Calculated properties

## monoclinic ordered Mg$_{0.75}$Zn$_{0.25}$O (C2/m), at 1.5 GPa
rigid-ion Morse (force field) results
volume: 9 Å³ per atom

## tetragonal Re$_3$Si$_4$ (I4/mmm)
DFT-PBEsol results
lowest optical phonon at the zone centre (negative if imaginary): 72.56 cm⁻¹

## orthorhombic Ca$_3$SiO (Imma), (001) biaxial strain, ε = -1%
r²SCAN+D3(BJ) results
energy relative to the unstrained cell: 2.018 meV/atom
mean in-plane stress, positive in tension: -1.606 GPa

## orthorhombic Al$_2$B$_3$As$_3$Sb$_2$ (Imm2), at 16 GPa
PET-MAD-S 1.6 (machine-learned potential) results
lowest optical phonon at the zone centre (negative if imaginary): 38.45 cm⁻¹

## trigonal AlGaAsSb (P3m1)
DFT-PBEsol results
lowest optical phonon at the zone centre (negative if imaginary): 48.58 cm⁻¹

## Sr2Sn (Fm-3m), at 8 GPa
DFT (r2SCAN) results
volume: 35 Å³ per atom
experiment: Sr2Sn (Pnma) at ambient pressure: volume = 37.94 Å³/atom (diffraction)

## tetragonal CaLaSi$_4$ (I$\bar{4}$m2)
DFT (r2SCAN) results
density: 3.759 g/cm³
mean distance to the nearest neighbour: 2.572 Å
lattice constant a: 4.385 Å
lattice constant c: 13.39 Å
mean distance from the La site to its 12 nearest neighbours: 3.240 Å

## rhombohedral AgCs$_2$Br (R3m)
DFT-PBEsol results
formation energy: -0.8 eV per atom

## Mg2Cd4SeSTe4 (Cm, monoclinic)
LC-ωPBE results
remark: doubtful: it includes the strain energy of another functional's geometry
energy of mixing from MgCd2STe2 and MgCd2SeTe2 in the P3m1 structure: -5.504 meV/atom

## orthorhombic Be$_4$CdS$_2$Se$_3$ (Imm2), uniaxial strain ε = +1.5% along [010]
DFT (r2SCAN) results
energy relative to the unstrained cell: 1.498 meV/atom
uniaxial stress, positive in tension: 1.759 GPa

## CdHg3S4 (I-42m)
DFT (r2SCAN) results
lowest optical phonon at the zone centre (negative if imaginary): 22.76 cm⁻¹
mean lattice thermal conductivity at 300 K: 0.682 W/(m K)
lattice thermal conductivity across the c axis at 300 K: 0.695 W/(m K)
lattice thermal conductivity along the c axis at 300 K: 0.656 W/(m K)
mean lattice thermal conductivity at 300 K with a single isotope of each element: 0.685 W/(m K)

## tetragonal Li$_2$NaBrI$_2$ (I4/mmm)
AM05 results
volume: 27 Å³ per atom

## triclinic GaIn$_2$AlS$_2$Se$_4$ (P1)
DFT (r2SCAN) results
mean electronic relative permittivity: 5.966
long-wavelength refractive index (mean over directions): 2.443

## stannite CdCu$_2$GeSe$_4$, +1.6% uniaxial deformation along [100], cell otherwise fixed
PET-OMat-S+D3(BJ) (machine-learned potential) results
lowest optical phonon at the zone centre (negative if imaginary): 38.06 cm⁻¹

## Ta3Ru (P4/mmm)
DFT-PBEsol results
density of states within about 0.4 eV of the Fermi level: 0.552 states/eV per atom

## rhombohedral Te$_2$As$_2$S (R$\bar{3}$m)
GW (G0W0@HSE06) results
calculated band gap: 0.9 eV